First-principles data

* lithium thorium bromide Li₂ThBr₆ (P3̄1m): rVV10 volume per atom 29.3 A^3/atom
* CsRbLa2O4 (P-6m2), +1.5% biaxial strain in the (0001) plane: SevenNet-0 (machine-learned potential) volume per atom 21.2 A^3/atom
* scheelite-type HfSiO4 (I41/a), +2.4% biaxial strain in the (110) plane: r2SCAN meta-GGA volume per atom 10.0 A^3/atom [measured: unstrained HfSiO4 (I41/amd): volume 10.73 Å³/atom (diffraction)]
* beta-MoO3 (P21/c): BEEF-vdW volume per atom 14.2 A^3/atom [measured: MoO3 (Pnma): volume 12.68 Å³/atom (diffraction)]
* B₂Al₂NP₃ (C2): DFT-LDA volume per atom 12.9 A^3/atom
* Rb₂Ge₂SbBi (Cm): r2SCAN meta-GGA volume per atom 35.3 A^3/atom
* zinc-blende ZnSe (F-43m): Stillinger-Weber (force field) volume per atom 22.8 A^3/atom [measured: volume 22.76 Å³/atom (diffraction)]
* Si₇C (Pmm2), -1.2% uniaxial strain along [010]: DFT (PBEsol) volume per atom 17.0 A^3/atom
* magnesium mercury oxide MgHg₃O₄ (Pmmm): DFT (PBEsol) volume per atom 13.3 A^3/atom
* BaPbCdO2Br2 (Cm): DFT (PBEsol) volume per atom 23.9 A^3/atom
* CsRb₂SbF₆ (R3): mBEEF volume per atom 22.3 A^3/atom
* GaBNSb (P3m1), +3.6% biaxial strain in the (0001) plane: PET-OMat-S (machine-learned potential) volume per atom 16.6 A^3/atom
* intermetallic Cd₂AgZn (Pm): DFT (PBEsol) volume per atom 17.9 A^3/atom
* Ta3Cu2 (I4/mmm): mBEEF volume per atom 15.1 A^3/atom
* intermetallic MnAlPb (I4mm): HISS (remark: doubtful: it relaxed to a cell whose proportions differ from the given one's by over 8%) volume per atom 21.6 A^3/atom
* KHBr₂ (R3̄m): DFT (PBEsol) volume per atom 35.9 A^3/atom
* CF-type CaAl₂O₄: rigid-ion Morse (force field) volume per atom 9.4 A^3/atom [measured: CaAl2O4 (P21/c): volume 12.76 Å³/atom (diffraction)]
* monoclinic ZrO2 (P21/c), at 10 GPa: rigid-ion Morse (force field) volume per atom 11.2 A^3/atom [measured: ZrO2 (P21/c) at ambient pressure: volume 11.73 Å³/atom (298 K, diffraction)]
* Co3IrSb4Te4 (R3): SevenNet-0 (machine-learned potential) volume per atom 21.3 A^3/atom
* AlB2N3 (P3m1): r2SCAN meta-GGA volume per atom 7.4 A^3/atom
* BaSrAlGa₃O₈ (P3): r2SCAN meta-GGA volume per atom 14.3 A^3/atom
* intermetallic CoPt₂Cu₃ (Cmcm): SOGGA volume per atom 12.5 A^3/atom
* CdHgSeTe (Pm), -1.6% uniaxial strain along [001]: r2SCAN meta-GGA volume per atom 32.0 A^3/atom
* B1 BaTe, +0.75% biaxial strain in the (001) plane: DFT (PBEsol) volume per atom 42.6 A^3/atom [measured: unstrained BaTe (Fm-3m): volume 42.62 Å³/atom (diffraction)]